Calculated properties

With DFT-PBEsol, we obtain for NbAsP in Cm (uniaxial strain ε = -1.5% along [010]) a volume of 16.5 Å³ per atom.
With DFT-PBEsol, we obtain for TaMo5N6 in C2/m (uniaxial strain ε = -1.2% along [010]) a volume of 9.9 Å³ per atom.
With DFT (LDA), we obtain for Ba2ZrMoO6 in Fm-3m (uniaxial strain ε = -1.2% along [111]) a volume of 13.4 Å³ per atom.
With MACE-MPA-0+D3(BJ) (machine-learned potential), we obtain for PbAl2HfO6 in R32 a volume of 10.6 Å³ per atom.
With PBE+D3(BJ), we obtain for SnSSe in P3m1 a volume of 24.0 Å³ per atom.
With PET-OMAD-S (machine-learned potential), we obtain for Cd2ZnSe3 in P3m1 a volume of 26.2 Å³ per atom.
Calculations on SnGe in I-4m2 with DFT-PBEsol yield a volume of 22.5 Å³ per atom.
Measurements on YAlO3 (P63/mmc) find a volume of 12.34 Å³/atom (diffraction). With DFT (LDA), we obtain for cubic perovskite yttrium monoaluminate a volume of 9.6 Å³ per atom.